Crystal, Space group, System, Functional, Remark, Result, measured
YOI, P4/nmm, -, hybrid DFT (HSE06), -, computed smallest direct gap 4.578 eV, -
Hf₅CN₄, I4/m, -, PET-OMat-S (machine-learned potential), without LO-TO splitting, top optical phonon 606 cm⁻¹, -
HfTi₂VO₈, Pm, -, PET-OMat-S+D3(BJ) (machine-learned potential), -, lowest optical phonon at the zone centre (negative if imaginary) -133.7 cm⁻¹, -
SrTiO3, R3m, +2.25% biaxial strain in the (11-20) plane, rev-vdW-DF2, -, "mean in-plane stress, positive in tension 6.080 GPa", -
ordered Cd₀.₅Hg₀.₅Se₀.₅Te₀.₅, P3m1, -, Stillinger-Weber (force field), -, shear modulus (Hill average) 19.50 GPa; Young's modulus (Hill average) 51.35 GPa; elastic constant C11 74.46 GPa; elastic constant C12 35.42 GPa; elastic constant C13 30.78 GPa; elastic constant C33 77.18 GPa, -
ordered Mg₀.₅Cd₀.₅Te, P3m1, +3% uniaxial strain parallel to [112̄0], DFT (LDA), -, mean transverse strain -1.096 %, -
CsLiWO4, F-43m, -, DFT-PBE, without LO-TO splitting, top optical phonon 953 cm⁻¹, -
CoNi₇Si₃Ge, Pm, +1.2% uniaxial strain parallel to [001], DFT-PBEsol, -, lattice constant a 4.923 Å; lattice constant b 3.689 Å; lattice constant c 7.154 Å; density 8.010 g/cm³; mean distance to the nearest neighbour 2.309 Å; shortest distance from Co to its first shell of neighbours 2.289 Å, -
HfTiO4, I-4m2, "+2.4% biaxial strain in the (001) plane, other dimensions held", MACE-MPA-0 (machine-learned potential), -, "energy relative to the unstrained cell 18.11 meV/atom; mean in-plane stress, positive in tension 8.737 GPa", -
NaCuCl₂, P4/mmm, -, DFT-PBE, -, density 3.348 g/cm³; mean distance to the nearest neighbour 2.681 Å; lattice constant a 3.817 Å; lattice constant c 5.361 Å; mean distance from the Na site to its 6 nearest neighbours 2.693 Å, -
beta-tin-type InSb, I-4m2, -, DFT (r2SCAN), -, volume 28 Å³ per atom, InSb (F-43m): volume = 34.12 Å³/atom (diffraction)
In₄P₂AsBi, R3m, -, SevenNet-l3i5 (machine-learned potential), -, energy of formation -0.1 eV per atom, -
ordered Zr₀.₈Hf₀.₂O₂, R3̄m, -, DFT-PBEsol, -, volume 11 Å³ per atom, -
epsilon-Hf₃N₂, -, +1% uniaxial strain parallel to [0001], DFT-PBE, -, mean transverse strain -0.239 %, -
Sr₂Fe₂OS₂F₂, I4/mmm, +1% uniaxial strain parallel to [100], revTPSS, -, computed band gap 0.0 eV, -
NaBa₂LaTi₄O₁₂, P4̄2m, cell parameters taken from NaPb₂LaTi₄O₁₂, DFT-PBE, doubtful, hole mass (harmonic mean over directions) 2.152 m_e, -
Ta₃AlC₂ MAX phase, -, "uniaxially strained by +3% along [0001], zero transverse strain", DFT (LDA), -, mean distance to the nearest neighbour 2.304 Å; shortest distance from Ta to its first shell of neighbours 2.178 Å; longest distance from Ta to its first shell of neighbours 2.211 Å, -
BaLaAu10, Pmmm, -, DFT-PBEsol, -, density of states within about 0.4 eV of the Fermi level 0.424 states/eV per atom, -
Sn5ZnP2BiAs, Amm2, -, DFT-PBE, -, energy of formation 0.2 eV per atom, -
SnPtS₂Se₂, Pm, -, PBE+D3(BJ), doubtful, mean electronic relative permittivity 16.58; long-wavelength refractive index (mean over directions) 4.072, -
LiPbTiH₆, P4/nmm, -, PET-OMat-S (machine-learned potential), -, volume 12 Å³ per atom, -
K2NiF4-type potassium tetrafluorocobaltate(II), I4/mmm, -, SevenNet-0 (machine-learned potential), -, volume 16 Å³ per atom, -
PtSSe, -, nanosheet, hybrid DFT (HSE06), -, computed band gap 2.3 eV, -
CuPt-ordered In₀.₅Ga₀.₅P, -, under 1.5 GPa pressure, DFT-PBEsol, -, volume 22 Å³ per atom, -
SnGeO4, Cmmm, "+1.5% uniaxial strain along [100], other dimensions held", DFT-PBE, -, mean distance to the nearest neighbour 1.969 Å; shortest distance from Ge to its first shell of neighbours 1.941 Å; longest distance from Ge to its first shell of neighbours 1.962 Å, -
rock-salt lanthanum monoselenide, -, -, DFT-PBE, -, lattice constant a 6.104 Å; density 6.363 g/cm³; mean distance to the nearest neighbour 3.052 Å, "a = 6.067 Å (NaCl type (B1), powder, synchrotron x-ray diffraction)"
wurtzite beryllium telluride, -, "under biaxial strain of -2.25% in the (0001) plane, other dimensions fixed", DFT-PBEsol, -, computed smallest direct gap 3.013 eV, unstrained BeTe (F-43m): smallest direct gap = 4.2 eV
ordered Sn₀.₁₂₅Si₀.₈₇₅, Pm, +0.75% (100) biaxial strain, DFT-PBE, -, lowest optical phonon at the zone centre (negative if imaginary) 46.73 cm⁻¹, -
ordered Ge₀.₃Si₀.₇, Imm2, -, DFT-PBE, doubtful: it includes the strain energy of another functional's geometry, energy of formation 0.0 eV per atom, -
Mg2ZnO3, P-3m1, -1.6% uniaxial strain along [0001], DFT (r2SCAN), -, lattice constant a 3.001 Å; lattice constant c 7.189 Å; density 4.796 g/cm³; mean distance to the nearest neighbour 2.098 Å; shortest distance from O to its first shell of neighbours 2.089 Å; longest distance from O to its first shell of neighbours 2.127 Å, -
GeSi3, P3m1, -, SCAN, -, computed smallest direct gap 0.949 eV, -
HfZr₂C₃, P3̄m1, -, DFT-PBE, -, energy of formation -1.0 eV per atom, -